Computed values

Compound  Symmetry  Case  Functional  Remark  Highest phonon wavenumber at q = 0 (without LO–TO splitting) [cm-1]  experimental value
EuNi₃  R3̄m  -  PBEsol  without LO-TO splitting  292  -
GeSeSn₄Te₄  R3m  -  r2SCAN  without LO-TO splitting  159  -
Ag₂CaCl₆Sr  R3  -  PBEsol  without LO-TO splitting  230  -
GdO₃Sc  Pnma  +3% strain along [100], no Poisson relaxation  r2SCAN  without LO-TO splitting  632  unstrained GdO3Sc (Pnma): highest zone-centre phonon = 669 cm⁻¹ (single crystal, polarized Raman scattering at room temperature)
Co2NiSn3  C2/m  on the lattice of Co2NiAl3  PBEsol  without LO-TO splitting  368  -
MnRe3Ga4Si4  I4mm  +3% uniaxial strain along [110], other dimensions held  PET-MAD-S 1.6 (machine-learned potential)  without LO-TO splitting  422  -
FeCu2Ga4  I4/mmm  -  PBEsol  without LO-TO splitting  292  -
BeCdS₄Zn₂  Amm2  -  PBEsol  without LO-TO splitting  492  -
Cu₂SrTe₂  P3̄m1  -  BEEF-vdW  without LO-TO splitting  133  -
GeMn₂Pt  P4/mmm  uniaxial strain ∥ [100]: -3.6%  PBEsol  without LO-TO splitting  278  -
RhTa₃  Fm3̄m  -  PBEsol  without LO-TO splitting  189  -
Ge₂Pt  Pnnm  ε_biax = -1% in the (001) plane  PET-OMAD-S (machine-learned potential)  without LO-TO splitting  235  -
D022 Al₃Nb  -  -1.5% strain along [100], no Poisson relaxation  HSE06  without LO-TO splitting  376  -
TeZn  P6₄22  applied [0001]–[11̄00] shear of +2.25%  HSE06  without LO-TO splitting  195  unstrained TeZn (zinc blende, F-43m): highest zone-centre phonon = 177 cm⁻¹ (single crystal, 300 K, off-resonance Raman)
Cr₂Ni  Fd3̄m  fixed Cr₂Ir cell  PET-OMat-S (machine-learned potential)  without LO-TO splitting  261  -
FrI₂K₂ORb  I4mm  -  r2SCAN  without LO-TO splitting  267  -